Simulation summary

Task: estimate the PET-MAD-S 1.6+D3(BJ) (machine-learned potential) result for Po3Bi2 (R-3m, no. 166) (remark: without LO-TO splitting).
Answer: highest phonon wavenumber at q = 0 (without LO–TO splitting) 110 cm⁻¹

Q: What does DFT-r2SCAN give for Ti2W2N3 (I4/mmm, no. 139)?
A: The D(E) averaged from about 0.4 eV below to about 0.4 eV above EF is 0.347 states/eV per atom.

Q: What does DFT-HSE06 give for a (100) slab of AgCd2GaSe4 (I-42m, no. 121) (15.0 Å thick film)?
A: The electron affinity χ is 4.89 eV.

Q: What does DFT-HSE06 give for a (101) slab of WCo3Al2 (P4/mmm, no. 123) (7.9 Å thick film)?
A: The calculated band gap is 0.00 eV.

Measurements on AlYO3 (Pnma) find a longitudinal speed of sound of 8.127 km/s (isotropic value from measured K). Measurements on AlYO3 (perovskite structure, Pnma) find a transverse speed of sound of 4.57 km/s (polycrystal).
Task: estimate the SevenNet-0 (machine-learned potential) result for AlYO3 (C2/m, no. 12).
Answer: Hill-averaged shear modulus GH 54.24 GPa, Hill Young's modulus EH 141.8 GPa, highest phonon frequency at q = 0 for the cell used in the calculation 756.9 cm⁻¹, Poisson's ratio νH in the Hill approximation 0.307, aggregate compressional wave velocity VP 6.793 km/s and polycrystalline shear wave velocity 3.587 km/s

Task: estimate the DFT-HSE06 result for a neutral Al vacancy defect in Ti2AlSn (P4/mmm, no. 123) (32 atoms/cell).
Answer: D(E) averaged from about 0.4 eV below to about 0.4 eV above EF 0.515 states/eV per atom

Q: What does HSE03 give for As substituting for Si in SrAg2GeSi (I4mm) (1 in 5)?
A: The D(E) averaged from about 0.4 eV below to about 0.4 eV above EF is 0.263 states/eV per atom.

Task: estimate the DFT-HSE06 result for a (11-20) slab of LaIrSbO6 (P312, no. 149) (5.3 Å thick film).
Answer: maximum atom-resolved spin moment 0.430 μB

Task: estimate the HSE12s result for a (010) slab of Mg4La2IrRh (Amm2, no. 38) (4.1 Å thick film) (remark: doubtful).
Answer: D(E) averaged from about 0.2 eV below to about 0.2 eV above EF 0.530 states/eV per atom

Task: estimate the DFT-HSE06 result for ScInGa2Al3N7 (Cm, no. 8).
Answer: calculated band gap 3.26 eV

Q: What does vdW-DF-cx give for Si substituting for Ge in Sc4Ir7Ge6 (Im-3m) (1 in 12)?
A: The D(E) averaged from about 0.4 eV below to about 0.4 eV above EF is 0.396 states/eV per atom.

Q: What does DFT-PBEsol give for HfSc2Ru2Ga (I4/mmm, no. 139)?
A: The aggregate compressional wave velocity VP is 5.138 km/s, the polycrystalline shear wave velocity is 2.820 km/s and the elastic-constant Debye temperature TD is 365.7 K.

Q: What does DFT-PBEsol give for ordered Hf0.6Ti0.4N (I4/mmm, no. 139)?
A: The formation energy per atom is -1.87 eV per atom.

Task: estimate the DFT-HSE06 result for a neutral La vacancy defect in LaSc2NO2 (P-3m1, no. 164) (54-atom simulation cell, with respect to the elemental phases) (remark: doubtful: it includes the strain energy of another functional's geometry).
Answer: formation enthalpy 0.69 eV

Q: What does r2SCAN+SOC give for a (111) slab of AuAg3In8 (Pm-3m, no. 221) (11.4 Å thick film) (remark: doubtful: it includes the strain energy of another functional's geometry)?
A: The E_surf is 0.59 J/m².

Task: estimate the vdW-DF3-opt2 result for a neutral Ge-on-N antisite in antiperovskite Ca3GeN (35 atoms/cell).
Answer: D(E) averaged from about 0.4 eV below to about 0.4 eV above EF 0.643 states/eV per atom

Task: estimate the r2SCAN+D3(BJ)-ATM result for As on the O site (2-fold site) in InSeO3F (P2_1/m, no. 11) (substituted fraction x = 1/12).
Answer: total spin moment per cell 1 μB and maximum atom-resolved spin moment 0.429 μB

Task: estimate the DFT-r2SCAN result for Ti on the Cr site (site 2 of 2) in CaCr2Se4 (P2/m, no. 10) (substituted fraction x = 1/8).
Answer: calculated max. energy gap near EF 0.372 eV and calculated gap between the highest occupied and lowest unoccupied levels 0.372 eV

Task: estimate the HSE03 result for a neutral Ag-on-Al antisite in La3AgAl3Ge2 (P31m, no. 157) (27 atoms/cell).
Answer: D(E) averaged from about 0.4 eV below to about 0.4 eV above EF 0.397 states/eV per atom

Task: estimate the DFT-r2SCAN result for TaNbMo2P4 (P3m1, no. 156).
Answer: D(E) averaged from about 0.4 eV below to about 0.4 eV above EF 0.379 states/eV per atom

Task: estimate the DFT-r2SCAN result for a neutral Ti vacancy defect in ordered Zr0.5Ti1.5C (P-3m1, no. 164) (36 atoms/cell) (remark: doubtful: the average over energy may be far from the value at the Fermi level itself, and can even change the other way).
Answer: D(E) averaged from about 0.4 eV below to about 0.4 eV above EF 0.762 states/eV per atom

Q: What does TASK give for a (010) slab of ordered Sc0.75In0.25N (Pmmn, no. 59) (11.3 Å thick film)?
A: The electron affinity χ is 1.98 eV.

Q: What does DFT-HSE06 give for Y on the Sr site in ordered Sr2Sb0.5As0.5 (P4/mmm, no. 123) (substituted fraction x = 1/16)?
A: The energy of substitution is 0.64 eV.

Task: estimate the vdW-DF3-opt1 result for Ti2Ga3 (P4/m, no. 83).
Answer: calculated band gap 0.00 eV

Q: What does MS0 give for MnFeSi (P3m1, no. 156) (remark: not the ground state)?
A: The maximum atom-resolved spin moment is 2.015 μB.

Task: estimate the DFT (LDA) result for a (100) slab of PtCu3 (I4/mmm, no. 139) (7.4 Å thick film).
Answer: D(E) averaged from about 0.2 eV below to about 0.2 eV above EF 0.384 states/eV per atom

Q: What does r2SCAN+rVV10+SOC give for Y3Ta6ON11 (Amm2) (close pair) (remark: doubtful: it includes the strain energy of another functional's geometry)?
A: The E_int of the pair (< 0 for attraction) is 0.054 eV.

Q: What does DFT-PBEsol give for CsIF6 (R-3, no. 148)?
A: The C33 is 20.57 GPa, the C44 is 3.23 GPa, the Poisson's ratio νH in the Hill approximation is 0.240, the aggregate compressional wave velocity VP is 2.018 km/s, the polycrystalline shear wave velocity is 1.181 km/s and the elastic-constant Debye temperature TD is 144.5 K.

Q: What does DFT-HSE06 give for Pd on the Mg site in MgMoN2 (P6_3/mmc, no. 194) (substituted fraction x = 1/8) (remark: doubtful: it includes the strain energy of another functional's geometry)?
A: The energy of substitution is 5.60 eV.

Q: What does DFT-PBEsol give for O on the N site (site 4 of 7) in HfZr2Ti4N7 (R3m, no. 160) (doped with 4.76% oxygen)?
A: The D(E) averaged from about 0.4 eV below to about 0.4 eV above EF is 0.375 states/eV per atom.

Q: What does DFT-HSE06 give for F on the O site in a sheet of Pb2CdO2I2 (substituted fraction x = 1/10)?
A: The calculated max. energy gap near EF is 3.382 eV and the calculated gap between the highest occupied and lowest unoccupied levels is 0.000 eV.

Q: What does DFT-HSE06 give for a neutral La interstitial in Ca6LaTe8 (I4/mmm) (30-atom cell)?
A: The D(E) averaged from about 0.4 eV below to about 0.4 eV above EF is 0.145 states/eV per atom.